formula	symmetry	system	method	remark	result	experiment
Sc$_{2}$InAlN$_{4}$	P3m1	-	WC	-	calculated E$_{gap}$ 1.6 eV	-
bcc Ni	-	-	GGA-PBEsol	doubtful: the cell is unstable against strain in DFT	elastic constant C$_{11}$ 169.3 GPa; elastic constant C$_{12}$ 246.0 GPa; elastic constant C$_{44}$ 173.2 GPa	-
SnSSe	-	sheet	HSE	-	calculated direct band gap 2.200 eV	-
SnHfS$_{2}$Se$_{2}$	P2/m	-	HSE	-	calculated direct band gap 0.903 eV	-
GaPO$_{4}$	I$\bar{4}$	-	LDA	-	cell volume per atom 13 Å³/atom	GaPO4 (P3121): volume 12.60 Å³/atom (173 K, diffraction)
Ba$_{2}$SnTiO$_{6}$	P4/mmm	-0.5% (110) biaxial strain	GGA-PBEsol	-	cell volume per atom 13 Å³/atom	-
MgI$_{2}$	R$\bar{3}$m	(0001) in-plane biaxial strain of +3%, no out-of-plane cell relaxation	PBE+D3(BJ)	without LO-TO splitting	highest optical phonon frequency at Γ 248 cm⁻¹	-
Zn$_{2}$STe	P3m1	-	PET-OMat-S (machine-learned potential)	without LO-TO splitting	highest optical phonon frequency at Γ 274 cm⁻¹	-
WGeSi	Pm	-	PET-OMAD-S (machine-learned potential)	without LO-TO splitting	highest optical phonon frequency at Γ 382 cm⁻¹	-
ScZnInO4	R3m	+4.5% shear strain between [0001] and [11-20]	GGA-PBEsol	-	strain energy per atom 4.117 meV atom⁻¹; shear stress τ 2.334 GPa	-
Y$_{4}$P$_{2}$O$_{3}$	P$\bar{6}$m2	-	r²SCAN	-	formation energy from the elements -2.7 eV per atom	-
NaH$_{6}$TeO$_{6}$F	R3	-1.6% strain applied along the [0001] axis	HSE06@PBE	-	calculated direct band gap 5.705 eV	-
MgCdSe$_{2}$	P3m1	in the MgCdS$_{2}$ lattice	LDA	-	calculated E$_{gap}$ 1.7 eV	-
AlGa2As3	Imm2	-	LDA	-	formation energy from the elements -0.4 eV per atom	-
WMoS$_{2}$Se$_{2}$	Pm	-	PBE+D3(BJ)	-	shortest center-to-vertex distance in the W coordination polyhedron 2.400 Å; maximum distance from W to its first-shell neighbors 2.534 Å	-
ferroelectric LiNbO$_{3}$	-	-	GGA-PBE	doubtful: it includes the strain energy of another functional's geometry	formation energy from the elements -2.6 eV per atom	formation enthalpy -1342 kJ/mol, or -2.782 eV/atom (rhombohedral, powder, 298 K, oxide melt solution calorimetry with thermochemical cycle)